{"formula": "ZrTaCo2Ni2", "sg": "Imm2, No. 44", "xc": "HSE06", "theoretical Eg [eV]": 0.0}
{"formula": "Co6AgCu7", "sg": "Amm2", "case": "Pt substituting for Co (site 3 of 6), 8.33% Pt", "xc": "r2SCAN", "average DOS within approximately ±0.4 eV of the Fermi level [states/eV per atom]": 0.606, "spin polarisation of the electronic states near the Fermi level [%]": -50.77, "total spin moment ms of the cell [μB]": 20.69, "largest single-site spin moment (m_max) [μB]": 2.005}
{"formula": "BeHgS2", "sg": "Pmn21", "xc": "HISS", "theoretical Eg [eV]": 2.5}
{"formula": "SiS (silicon monosulfide)", "case": "2D form", "xc": "LDA", "conduction band minimum below the vacuum level [eV]": 4.8}
{"formula": "MgAl2GeN4", "sg": "Amm2, No. 38", "xc": "PBEsol", "theoretical Eg [eV]": 0.9}
{"formula": "SC16 gallium arsenide (001) surface", "sg": "Pa-3, No. 205", "case": "10.4 Å film", "xc": "WC", "theoretical minimum direct band gap [eV]": 0.671, "experimental value": "bulk GaAs (cubic, F-43m): band gap 1.4 eV (298 K)"}
{"formula": "Ge5Si7", "sg": "P2", "case": "neutral Si vacancy (site 3 of 5), 48-atom cell, Ge-rich", "xc": "HSE06", "remark": "doubtful: it includes the strain energy of another functional's geometry", "defect formation enthalpy ΔHf [eV]": 3.8}
{"formula": "Ni3Sn2Sb", "sg": "Cmcm", "case": "(110) surface, 11.8 Å film", "xc": "HSE06", "average DOS within approximately ±0.2 eV of the Fermi level [states/eV per atom]": 0.398}
{"formula": "Sc2InN", "sg": "Cmcm, No. 63", "xc": "PBEsol", "remark": "without LO-TO splitting", "highest Γ-point phonon frequency [cm^-1]": 478}
{"formula": "TaIrCo (10-10) surface", "sg": "P63/mmc, No. 194", "case": "3.7 Å film", "xc": "HISS+SOC", "theoretical Eg [eV]": 0.0}
{"formula": "Sc7Ga5Ge6O30", "sg": "P1, No. 1", "xc": "r2SCAN+rVV10", "remark": "doubtful: it includes the strain energy of another functional's geometry", "excess enthalpy over a mechanical mixture of C2/c Sc2GeO5 and C2/c Ga2GeO5 [meV/atom]": 25.33}
{"formula": "TaH2 (tantalum dihydride)", "sg": "Fm-3m, No. 225", "case": "(111) slab, 10.4 Å film", "xc": "r2SCAN", "average DOS within approximately ±0.2 eV of the Fermi level [states/eV per atom]": 0.438}
{"formula": "RuCo4Ni2", "sg": "I4mm, No. 107", "xc": "r2SCAN", "theoretical Eg [eV]": 0.0}
{"formula": "SrAg2GeSi (100) surface", "sg": "I4mm, No. 107", "case": "8.7 Å film", "xc": "vdW-DF2", "work function Φ [eV]": 4.1}
{"formula": "Os2B3", "sg": "P63/mmc, No. 194", "case": "Mo replacing Os, 1 in 16", "xc": "BEEF-vdW", "remark": "doubtful", "substitution energy E_sub [eV]": -0.8}
{"formula": "Ru3Co2Ni (11-20) surface", "sg": "P3m1, No. 156", "case": "5.3 Å film", "xc": "MACE-MPA-0 (machine-learned potential)", "surface formation energy [J/m2]": 2.6}
{"formula": "V4AuSiC2", "sg": "P-6m2, No. 187", "case": "neutral vanadium on the Au site, 32-atom cell, from the pure elements", "xc": "HSE06", "remark": "doubtful: it includes the strain energy of another functional's geometry", "defect formation enthalpy ΔHf [eV]": 0.3}
{"formula": "LaYO3 (lanthanum yttrium oxide)", "sg": "P6/mmm, No. 191", "case": "(10-11) slab, 16.2 Å film", "xc": "HSE06", "surface formation energy [J/m2]": 0.7}
{"formula": "AgCuO2", "sg": "P63/mmc, No. 194", "case": "neutral interstitial H, 32-atom cell", "xc": "vdW-DF-cx", "average DOS within approximately ±0.4 eV of the Fermi level [states/eV per atom]": 0.781, "spin polarisation of the electronic states near the Fermi level [%]": 0.25, "total spin moment ms of the cell [μB]": 0.410, "largest single-site spin moment (m_max) [μB]": 0.034}
{"formula": "Ti2Nb2Mo2CoCu", "sg": "P-4m2, No. 115", "xc": "HISS", "theoretical Eg [eV]": 0.0}
{"formula": "Fe3Si", "sg": "Fm-3m", "case": "Pd substituting for Fe (next to 8 Fe), 4.17% Pd", "xc": "PBEsol+DMFT", "maximum dynamically screened moment of a d shell in the paramagnetic state [μB]": 2.295, "largest instantaneous d-shell moment m_inst [μB]": 2.578}
{"formula": "Ta3Ag2 (110) surface", "sg": "I4/mmm, No. 139", "case": "9.5 Å film", "xc": "r2SCAN", "surface formation energy [J/m2]": 2.0}
{"formula": "Cs2K2HgAs2", "sg": "R-3m, No. 166", "xc": "r2SCAN", "lattice parameter along the a axis [angstrom]": 5.902, "c [angstrom]": 30.14}
{"formula": "GdTe3", "sg": "Cmcm", "case": "sheet, 2 layers", "xc": "rVV10+SOC", "remark": "doubtful", "average DOS within approximately ±0.2 eV of the Fermi level [states/eV per atom]": 0.445}
{"formula": "delafossite silver indium oxide (10-10) surface", "case": "4.7 Å film", "xc": "PBEsol", "work function Φ [eV]": 5.5}
{"formula": "InGa2N2As", "sg": "P3m1", "case": "neutral N-on-As antisite (site 1 of 2), 48-atom cell, from the pure elements", "xc": "r2SCAN+D4", "remark": "doubtful: it includes the strain energy of another functional's geometry", "defect formation enthalpy ΔHf [eV]": -0.6}
{"formula": "K2PbZrSe4", "sg": "P2/m, No. 10", "case": "neutral Pb vacancy defect, 32-atom cell", "xc": "CAM-B3LYP", "remark": "doubtful", "theoretical largest Eg near the Fermi energy [eV]": 3.021, "theoretical energy separation between the highest filled and lowest empty states [eV]": 3.021}
{"formula": "NaHF2", "sg": "Pnnm", "case": "(001) surface, 10.3 Å film", "xc": "HSE06", "theoretical minimum direct band gap [eV]": 8.669}
{"formula": "SnZrS3", "sg": "Pnma", "case": "Pb substituting for Zr, 1 in 8", "xc": "HSE06", "remark": "doubtful", "theoretical largest Eg near the Fermi energy [eV]": 0.652, "experimental value": "undoped SnZrS3 (Pnma): band gap 1.16 eV (powder, optical measurement)"}
{"formula": "Cd3Hg2S3Se2 (100) surface", "sg": "C2, No. 5", "case": "14.1 Å film", "xc": "PBEsol", "conduction band minimum below the vacuum level [eV]": 5.1}
{"formula": "K2Li2HfSe4", "sg": "C2/m, No. 12", "xc": "OFR2", "remark": "doubtful", "directional harmonic mean hole mass ⟨1/mh*⟩⁻¹ [m0]": 0.592}
{"formula": "Zr3Au2Al", "sg": "Fd-3m, No. 227", "case": "Mo replacing Zr, 1 in 12", "xc": "AM05", "remark": "doubtful: it includes the strain energy of another functional's geometry", "substitution energy E_sub [eV]": 1.4}